DFT results

1. RuBi4Br2 (space group I4/m): HSE06+D3 calculated smallest valence-to-conduction band gap at the same k-point 1.247 eV
2. C36H30N4 (space group P-1): TM calculated smallest valence-to-conduction band gap at the same k-point 0.668 eV
3. Sc6AsN5 (space group P31m), +1% biaxial (0001) strain at constant perpendicular cell length: DD-r2SCANH calculated smallest valence-to-conduction band gap at the same k-point 3.010 eV
4. vacancy-ordered double perovskite Rb2SeBr6 (space group Fm-3m), at 8 GPa: r2SCAN0 calculated smallest valence-to-conduction band gap at the same k-point 3.267 eV
5. PbZn2O3 (space group Immm): BLYP calculated smallest valence-to-conduction band gap at the same k-point 2.103 eV
6. B5AlN4As2 (space group R3), using the B5AlN4P2 cell parameters: r²SCAN calculated smallest valence-to-conduction band gap at the same k-point 2.378 eV
7. SrTaH7 (space group P21/m): r²SCAN calculated smallest valence-to-conduction band gap at the same k-point 1.932 eV
8. ilmenite-type ZnTiO3 (space group R-3), biaxially strained by +3% in the (0001) plane: HSE06 calculated smallest valence-to-conduction band gap at the same k-point 4.754 eV, directionally averaged hole effective mass (harmonic mean) 1.705 m_e, energy difference ΔE with respect to the unstrained lattice 23.41 meV atom⁻¹, average in-plane stress (tensile positive) 12.30 GPa [lab value: unstrained ZnTiO3 (R-3): band gap = 3.06 eV]
9. cristobalite-type GeO2 (space group P41212), -0.8% axial strain in the [110] direction: evGW0@r2SCAN calculated smallest valence-to-conduction band gap at the same k-point 6.718 eV [lab value: unstrained GeO2 (rutile, P42/mnm): band gap = 4.68 eV (10 K, optical absorption)]
10. chalcopyrite CuGaS2 (space group I-42d): HSE06 (remark: doubtful: two programs disagree under PBEsol) calculated smallest valence-to-conduction band gap at the same k-point 2.203 eV [lab value: band gap = 2.4 eV]
11. TeAsBr (space group C2/m): B1WC calculated smallest valence-to-conduction band gap at the same k-point 1.518 eV
12. ScGaO3 (space group Pmn21): HSE06 calculated smallest valence-to-conduction band gap at the same k-point 4.777 eV
13. Ba2CN2Cl2 (space group C2/m): HSE06 calculated smallest valence-to-conduction band gap at the same k-point 5.479 eV
14. zinc-blende ZnTe, sheared by +1.12% between the [110] and [001] axes: DD-PBE0 calculated smallest valence-to-conduction band gap at the same k-point 1.788 eV [lab value: unstrained ZnTe (F-43m): band gap = 2.28 eV (298 K)]
15. HfSnO4 (space group P-4m2), at p = 12 GPa: PBEsol+SOC calculated smallest valence-to-conduction band gap at the same k-point 2.362 eV
16. PoSe2 (space group R-3m), +3% axial strain in the [1-100] direction: M06-2X calculated smallest valence-to-conduction band gap at the same k-point 2.842 eV
17. AuAgCl6 (space group P312), biaxially strained by +1.5% in the (0001) plane: PBEsol0 (remark: doubtful) calculated smallest valence-to-conduction band gap at the same k-point 1.919 eV
18. RbGaHf2O6 (space group P4/mmm), at p = 5 GPa: r²SCAN calculated smallest valence-to-conduction band gap at the same k-point 2.364 eV
19. CuAl2S3I (space group Cm): HSE03 calculated smallest valence-to-conduction band gap at the same k-point 2.599 eV
20. cubic CsPbBr3 (space group Pm-3m): LDA calculated smallest valence-to-conduction band gap at the same k-point 1.391 eV
21. CsBaAs (space group P-62m): HSE06 calculated smallest valence-to-conduction band gap at the same k-point 0.596 eV, directionally averaged hole effective mass (harmonic mean) 0.355 m_e
22. C4H8N10O8 (space group P-1): DD-r2SCANH calculated smallest valence-to-conduction band gap at the same k-point 5.426 eV
23. Sr4Sb2S (space group I4/mmm): LDA calculated smallest valence-to-conduction band gap at the same k-point 0.843 eV
24. orthorhombic AgCNS (space group Pnnm), -1% axial strain in the [001] direction: HSE06 calculated smallest valence-to-conduction band gap at the same k-point 3.588 eV